Calculated properties

## ZnO, under uniaxial strain of +2.25% in the [0001] direction
vdW-DF-cx results
computed direct gap E_g,dir: 0.695 eV
observed: unstrained ZnO (P63mc): band gap = 3.37 eV (300 K)

## InAlO₃ (space group R3m), ε_biax = -2.4% in the (0001) plane
GGA-PBEsol results
computed band-gap energy: 2.47 eV

## stishovite (SiO₂) (space group P4₂/mnm)
r2SCAN meta-GGA results
computed band-gap energy: 6.48 eV
observed: optical gap = 8.75 eV (single crystal, 290 K, optical absorption threshold)

## delafossite CuAlO₂ (space group R3̄m), ε_biax = -3% in the (0001) plane
PET-OMat-S (machine-learned potential) results
cell volume per atom: 9.7 Å³/atom
observed: unstrained CuAlO2 (R-3m): volume = 10.04 Å³/atom (diffraction)